{"compound": "Ta2W4Ti", "space_group": "R-3m", "method": "PBEsol", "elastic stiffness coefficient c33 [GPa]": 384.9, "elastic stiffness coefficient c44 [GPa]": 83.47, "ν_VRH": 0.350, "isotropic aggregate V_P [km/s]": 4.661, "isotropic aggregate V_S [km/s]": 2.239, "θ_D from elastic constants [K]": 296.5}
{"compound": "TiNb3Cu2Al6", "space_group": "No. 160", "method": "PET-OMat-S (machine-learned potential)", "isotropic aggregate V_S [km/s]": 4.249, "θ_D from elastic constants [K]": 562.7}
{"compound": "Ru2InSn", "space_group": "No. 123", "method": "PBEsol", "lowest ω_opt(Γ) (< 0 if imaginary) [cm⁻¹]": 104.5, "phonon-limited in-plane resistivity ρ_ab at 300 K [uOhm cm]": 6.835, "ρ_ph(300 K) along c [uOhm cm]": 6.300, "electron-phonon coupling constant λ": 0.195, "electron mean free path at 300 K [nm]": 19.68}
{"compound": "SrMgO2", "space_group": "No. 166", "method": "r2SCAN", "remark": "doubtful", "mean κ_lat (T = 300 K) [W m-1 K-1]": 4.695, "κ_ph(300 K) perpendicular to the c axis [W m-1 K-1]": 4.002, "κ_L,c(300 K) [W m-1 K-1]": 6.081, "Tr(κ_L)/3 at 300 K with zero isotopic mass variance [W m-1 K-1]": 4.712}
{"compound": "MoPtAl2", "space_group": "No. 123", "system": "-3% (001) biaxial strain, out-of-plane dimension fixed", "method": "WC", "N(E) within ~0.2 eV of E_F [states/eV per atom]": 0.688, "average electron speed at the Fermi level [10⁵ m/s]": 3.382}
{"compound": "BaSeI", "space_group": "Immm", "method": "r2SCAN", "remark": "doubtful", "directionally averaged hole effective mass (harmonic mean) [m₀]": 2.487}
{"compound": "GaSi2Ge", "space_group": "No. 160", "method": "HISS", "calculated energy gap [eV]": 0.00}
{"compound": "Mo2Cr3Fe", "space_group": "No. 166", "system": "under uniaxial strain of +3% in the [11-20] direction, other dimensions fixed", "method": "PET-OMat-S (machine-learned potential)", "strain energy [meV/atom]": 11.00, "tension-positive uniaxial stress [GPa]": 8.725}
{"compound": "TiMn2Ga", "space_group": "No. 225", "system": "-1.2% (001) biaxial strain", "method": "r2SCAN", "remark": "doubtful", "lowest ω_opt(Γ) (< 0 if imaginary) [cm⁻¹]": 178.4}
{"compound": "wurtzite GaN", "space_group": "P63mc", "system": "-1% biaxial strain in the (10-10) plane", "experiment": "unstrained GaN (P63mc): highest zone-centre phonon 692 cm⁻¹ (300 K, inelastic x-ray scattering)", "method": "PBEsol", "remark": "without LO-TO splitting", "maximum zone-center phonon frequency (no LO-TO splitting) [cm⁻¹]": 694}
{"compound": "ordered Ba1.5Sr0.5SiS4", "space_group": "No. 5", "method": "PET-OMat-S (machine-learned potential)", "remark": "without LO-TO splitting", "maximum zone-center phonon frequency (no LO-TO splitting) [cm⁻¹]": 508}
{"compound": "ordered TaVW0.5Mo0.5", "space_group": "No. 99", "method": "PET-OMat-S (machine-learned potential)", "V/N [Å3/atom]": 15.8}
{"compound": "YAl3N4", "space_group": "No. 121", "system": "lattice fixed to that of YGa3N4", "method": "optB88-vdW", "calculated energy gap [eV]": 2.37}
{"compound": "SrZnAsH", "space_group": "No. 156", "method": "PBEsol", "remark": "doubtful: two programs disagree under PBEsol", "electron effective mass m* [m₀]": 0.20}
{"compound": "ordered Sn0.375Ge0.625", "space_group": "No. 115", "system": "+1.5% (110) biaxial strain", "method": "r2SCAN", "out-of-plane strain normal to (110) [%]": -1.236}
{"compound": "ZrTiAg", "space_group": "I4mm", "method": "HSE06", "formation energy from the elements [eV/atom]": -0.05}
{"compound": "Mo3AlGa2Sb3", "space_group": "No. 42", "system": "-0.8% (100) biaxial strain", "method": "PET-OMAD-S (machine-learned potential)", "strain energy [meV/atom]": 2.386, "half-trace of the in-plane stress tensor (compression negative) [GPa]": -2.986}
{"compound": "Pb5SSeTe3", "space_group": "R3m", "method": "HSE06", "calculated energy gap [eV]": 1.16}
{"compound": "Na3Ag3SbAs", "space_group": "R3m", "method": "PET-OMat-S+D3(BJ) (machine-learned potential)", "G_Hill [GPa]": 11.67, "Hill Young's modulus E_H [GPa]": 31.41, "maximum phonon frequency at Γ (simulation cell) [cm⁻¹]": 246.7, "enthalpy of mixing ΔH_mix from the R-3m end members Na3Ag3Sb2 and Na3Ag3As2 [meV/atom]": 3.992, "ν_VRH": 0.345, "isotropic aggregate V_P [km/s]": 3.072}
{"compound": "WTaGeSi3", "space_group": "No. 8", "method": "SOGGA11", "V/N [Å3/atom]": 15.0}
{"compound": "SbRh3", "space_group": "Pm-3m", "system": "+1.2% biaxial strain in the (001) plane", "method": "HISS", "V/N [Å3/atom]": 14.9}
{"compound": "Sn2ClF5", "space_group": "No. 107", "system": "lattice fixed to that of Pb2ClF5", "method": "evGW0@PBEsol", "calculated lowest direct bandgap [eV]": 6.417}
{"compound": "ZnBr2", "space_group": "No. 164", "method": "BEEF-vdW", "remark": "without LO-TO splitting", "maximum zone-center phonon frequency (no LO-TO splitting) [cm⁻¹]": 190}
{"compound": "Mg3BN3", "space_group": "No. 194", "method": "PBEsol", "formation energy from the elements [eV/atom]": -0.90}